Calculated properties

crystal	space group	case	method	remark	result	measured
NbMnC	Pnc2	+3.6% uniaxial strain along [001], other dimensions held	GGA-PBEsol	-	mean nearest-neighbour distance 2.059 Å; shortest C–neighbor distance in the first coordination shell 2.044 Å; distance from C to its farthest first-shell neighbor 2.150 Å	-
KLiH2S2	P-4m2	at 4 GPa	PBE0	-	theoretical E_g^dir 5.056 eV	-
ordered CoGe0.125Si0.875	Pm	-	GGA-PBEsol	-	net magnetic moment μ 0.00 μ_B/atom	-
NbW2Ge6	C222	-	RPBE	doubtful: it includes the strain energy of another functional's geometry	ΔE_f 0.03 eV atom⁻¹	-
nickel(II) orthosilicate spinel	-	+2.4% biaxial strain in the (111) plane, other dimensions held	GGA-PBEsol	-	net magnetic moment μ 0.57 μ_B/atom	-
ordered Sn0.5Ge0.5Bi2Se4	-	nanosheet, +2% biaxial strain in its plane	r²SCAN	-	mean nearest-neighbour distance 2.840 Å; thickness between the outermost atoms 10.66 Å; shortest Sn–neighbor distance in the first coordination shell 2.803 Å; distance from Sn to its farthest first-shell neighbor 2.842 Å	-
SnNb2Te6	-	nanosheet	SCAN	doubtful: it includes the strain energy of another functional's geometry	ΔE_f -0.29 eV atom⁻¹	-
HfNb2CN2	Imm2	-	GGA-PBEsol	-	distance from C to its farthest first-shell neighbor 2.208 Å	-
Ba2Ag2PBi	P-6m2	+1.5% biaxial strain in the (11-20) plane	GGA-PBE	doubtful	DOS within ~0.2 eV of E_F 0.105 states/eV per atom	-
tetragonal lead titanium oxide	-	-	DFT-LDA	doubtful: it relaxed to a cell whose proportions differ from the given one's by over 8%	V/N 12.0 Å³/atom	volume 12.67 Å³/atom (158 K, diffraction)
ordered Ga0.75Al0.25N	P3m1	+1% biaxial strain in the (0001) plane	HSE06@PBE	-	theoretical band gap 3.56 eV	Ga0.75Al0.25N (alloy, P63mc): band gap 3.95 eV (film, 106 nm, 300 K, spectroscopic ellipsometry)
ordered Mg0.5Zn0.5O	P3m1	-	DFT-LDA	-	lowest optical phonon frequency at Γ (imaginary shown as negative) 134.5 cm⁻¹; mean clamped-ion dielectric constant 3.711	-
ordered Mg0.5Zn0.5WO4	P2	-0.5% uniaxial strain along [001]	PET-OMAD-S (machine-learned potential)	-	V/N 10.9 Å³/atom	-
YScAl2O6	R3	-	GGA-PBEsol	-	ΔE_f -3.29 eV atom⁻¹	-
ordered AlP0.5As0.5	R3m	-0.5% biaxial strain in the (0001) plane	rSCAN	-	V/N 21.4 Å³/atom	-
Cs2NaYCl6	Fm-3m	-	HSE	-	theoretical band gap 6.60 eV	-
RbAlSiO4	P63	-	GGA-PBE	-	ΔE_f -2.79 eV atom⁻¹	-
Mg2AuIn	Pmm2	+1% biaxial strain in the (010) plane	PET-OMat-S (machine-learned potential)	-	strain energy 1.045 meV atom⁻¹; direction-averaged in-plane stress σ_ip (positive for tension) 0.788 GPa	-
cadmium(II) oxide	Fm-3m	-	GGA-PBEsol	-	DOS within ~0.2 eV of E_F 0.238 states/eV per atom; Fermi velocity averaged over the Fermi surface 2.299 10⁵ m/s	-
alpha-tungsten monocarbide	-	-	GGA-PBEsol	-	incompressibility 410 GPa	bulk modulus 411.8 GPa (powder, synchrotron XRD in a diamond anvil cell to 50 GPa)
SrMgSe2	P4/mmm	-	AM05	-	electron effective mass m* 0.12 m0	-
Mn2FeSb	F-43m	-	GGA-PBEsol	doubtful	lowest optical phonon frequency at Γ (imaginary shown as negative) 206.1 cm⁻¹	-
ordered SrHf0.5Ti0.5O3	I4/m	on the lattice of Sr2HfZrO6	GGA-PBE	-	mean nearest-neighbour distance 2.181 Å; average distance from the Ti site to its 6 nearest neighbors 2.029 Å	-
W3ReO12	P4/mmm	-	SevenNet-l3i5 (machine-learned potential)	-	c44 57.21 GPa; Poisson's ratio (Hill) 0.283; polycrystalline longitudinal sound velocity 7.457 km s⁻¹; polycrystalline transverse sound velocity 4.104 km s⁻¹; θ_D from the mean sound velocity 562.1 K	-
Co3Sn2	R-3m	+4.5% biaxial strain in the (0001) plane, other dimensions held	GGA-PBE	-	DOS within ~0.2 eV of E_F 1.201 states/eV per atom; near-E_F spin polarization -40.26 %; maximum site-projected spin moment 0.663 μ_B	-
Fe6Ga2C	P4/mmm	-3.6% biaxial strain in the (100) plane, other dimensions held	GGA-PBEsol	-	net magnetic moment μ 1.01 μ_B/atom	-
rutile titania	-	-	revPBE	-	theoretical band gap 1.90 eV	band gap 3.0 eV (rutile, bulk)
Ge6C5	C2/m	-	GGA-PBEsol	-	V/N 11.6 Å³/atom	-
Si2CGe	P-4m2	+2% biaxial strain in the (001) plane, other dimensions held	r²SCAN	-	DOS within ~0.2 eV of E_F 0.076 states/eV per atom; strain energy 10.15 meV atom⁻¹; direction-averaged in-plane stress σ_ip (positive for tension) 5.315 GPa	-
titanium nitride iodide	-	nanosheet, +1% uniaxial strain along a shortest lattice vector	MS2	-	ionisation energy 5.53 eV	-
YAl3N4	Pm	-	GGA-PBEsol	-	V/N 12.1 Å³/atom	-
ZrVSiGe	Pmm2	+1.2% biaxial strain in the (001) plane	GGA-PBEsol	-	V/N 16.1 Å³/atom	-